monoclinic BInN4Sc2 (space group Cm, monoclinic), (0 1 0) surface plane, film 3.4 angstroms in thickness / r2SCAN (remark: doubtful: the cells may differ in a second way, such as a distortion that only some of them made, so their differences needn't come from the stated change) / EA 3.4 eV
orthorhombic AlB4Mg (space group Immm, orthorhombic), Ga dopant on an Al site (Ga_{Al}), substituted fraction x = 1/4 / LDA / density of states within about 0.4 eV of the Fermi energy 0.153 states/eV per atom
monoclinic Co3Ni3Pt2 (space group C2/m, monoclinic) / LDA (remark: doubtful: it includes the strain energy of another functional's geometry) / formation energy 0.0 eV per atom
NiFe (space group P-6m2), (11-20) surface, 6.2 Å film / PBE / total magnetic moment per atom 1.8 μ_B/atom
monoclinic ordered PtGe0.25Si0.75 (space group Pm, monoclinic), Zn dopant on a Si site (Zn_{Si}) (site 2 of 3), substituted fraction x = 1/12 / LDA / density of states within about 0.4 eV of the Fermi energy 0.246 states/eV per atom
rhombohedral BaO3Ti, Rb dopant on a Ba site (Rb_{Ba}), doped at 1 in 7, biaxially strained by -1% in the (0001) plane / SevenNet-l3i5 (machine-learned potential) / substitutional energy 4.3 eV
hexagonal O2Si (space group P6322, hexagonal), neutral native O interstitial (O_{i}), 36-atom host supercell / HSEsol (remark: doubtful) / computed largest Eg near the Fermi energy 3.398 eV; vs measured: undoped O2Si (quartz, P3121): band gap = 9.0 eV (approximate)
rhombohedral AlGaO3 (space group R-3, rhombohedral), (0001) surface plane, film 8.8 angstroms in thickness / PBE0@PBE / computed Eg 6.3 eV; vs measured: AlGaO3 (alloy, R-3c): band gap = 6.45 eV (film, XPS energy-loss onset)
triclinic Al6As3Ga4In2P9 (space group P1, triclinic) / PBEsol / ρ 3.741 g/cm3 / mean nearest-neighbor separation 2.385 Å / unit-cell parameter a 7.885 Å / unit-cell parameter b 7.886 Å / length of lattice vector c 10.44 Å / mean nearest-neighbour (NN) distance of arsenic for a coordination number of 4 2.457 Å
δ′-NNb, (10-10) surface plane, film 7.7 angstroms in thickness / PBE / vacuum work function 3.6 eV; vs measured: NNb (phase not stated): work function = 3.92 eV
monoclinic ordered ZrGe0.5Si1.5 (space group C2, monoclinic) / PBE / density of states within about 0.4 eV of the Fermi energy 0.337 states/eV per atom
cubic AgNi7 (space group Fm-3m, cubic) / WC / density of states within about 0.4 eV of the Fermi energy 1.529 states/eV per atom / spin polarisation near the Fermi level -58.43 % / maximum local spin moment 0.628 Bohr magnetons
SiTi, (010) thin film, slab thickness of about 8 Å / AM05 / vacuum work function 3.3 eV
monoclinic La2O7Si2 (space group P21/m, monoclinic) / r2SCAN / unit-cell parameter a 5.125 Å / unit-cell parameter b 8.666 Å / length of lattice vector c 7.614 Å
InGaNAs (space group P3m1), (11-20) surface, 3.5 Å film / PBE / VBM depth below vacuum 5.1 eV
CuAu-type BiNa, (1 1 0) surface plane, film 19.2 angstroms in thickness / PBEsol (remark: doubtful) / surface energy γ 0.4 J/m²
beta-CdH2O2, free-standing 2D crystal, 3L / r2SCAN / computed lowest direct band-gap energy E_dir 2.509 eV
BaSi2 (space group P6/mmm) / PBE+D3 / density of states within about 0.2 eV of the Fermi energy 0.521 states/eV per atom
zinc-blende BeS (space group F-43m) / GW (G₀W₀@PBEsol) / computed Eg 4.4 eV; vs measured: band gap = 5.5 eV
cubic Cs2I6Sn (space group Fm-3m, cubic) / TPSS (remark: doubtful: it includes the strain energy of another functional's geometry) / formation energy -1.0 eV per atom
monoclinic S2Zr (space group P21/c, monoclinic), (0 1 0) surface plane, film 12.7 angstroms in thickness / PBEsol / mean nearest-neighbor separation 2.469 Å / distance between the top and bottom atomic planes of the slab 11.39 Å / separation of the closest pair of atoms 2.338 Å
monoclinic ordered WS1.5Se0.5 (space group Pm, monoclinic), free-standing 2D crystal, layer number N = 1 / r²SCAN+rVV10 / computed lowest direct band-gap energy E_dir 1.955 eV
rhombohedral BrKO3 (space group R3m, rhombohedral), (11-20) surface plane, film 14.8 angstroms in thickness / WC (remark: doubtful: it includes the strain energy of another functional's geometry) / surface energy γ 0.1 J/m²
WSSe (space group R3m), sheet, 2 layers / PBE0@PBE (remark: doubtful) / VBM depth below vacuum 4.9 eV